Simulation summary

Sr3Ga2O6 (I4/mmm) was studied in HSE06+D3, where its theoretical smallest direct band-gap energy Eg,dir equals 3.76 eV, its theoretical band gap in the presence of spin-orbit coupling equals 3.03 eV, its theoretical density equals 5.71 g cm⁻³ and its formation energy ΔEcp relative to the most competing phases equals 7 meV/atom. Measurements on CaCd2P2 (P-3m1) find a volume of 22.28 Å³/atom (diffraction). Within HSE06, CaCd2P2 (P-3m1) is found to have an atomic volume of 22.5 Å3/atom.